Calculated properties

BaGaBO₃F₂ (P6₃/m, #176) by r²SCAN => average volume per atom 12.4 A^3/atom; vs expt.: volume = 12.54 Å³/atom (diffraction)
GaP (R3m, #160) by r²SCAN => average volume per atom 20.2 A^3/atom; vs expt.: GaP (F-43m): volume = 20.24 Å³/atom (diffraction)
Zr₃MnRb₂O₂F₁₂ (Imm2, #44) by r2SCAN+U+rVV10 => average volume per atom 14.8 A^3/atom
Ta₂Ca₄O₉ (P3̄c1, #165) by r²SCAN => average volume per atom 13.4 A^3/atom
CuLuO₂ (R3̄m, #166) by r²SCAN => average volume per atom 14.5 A^3/atom
CrS (Cccm, #66) by r²SCAN => average volume per atom 19.5 A^3/atom; vs expt.: CrS (P63/mmc): volume = 14.81 Å³/atom (diffraction)
BSe (P3̄m1, #164) by HSE06+D3 => average volume per atom 15.6 A^3/atom
Bi₃Pb (R3̄m, #166), spin-unpolarized by r2SCAN+rVV10 => average volume per atom 34.5 A^3/atom
Na₅C₄S₂ (Cmcm, #63), spin-unpolarized by r²SCAN => average volume per atom 17.4 A^3/atom
Al₃Ca₃KGe₃O₁₄ (Cm, #8) by r²SCAN => average volume per atom 13.4 A^3/atom
ScHgCsTe₃ (Cmcm, #63) by r²SCAN => average volume per atom 36.0 A^3/atom
BaCu2Sb4 (Fddd) by r2SCAN+rVV10 => average volume per atom 28.5 A^3/atom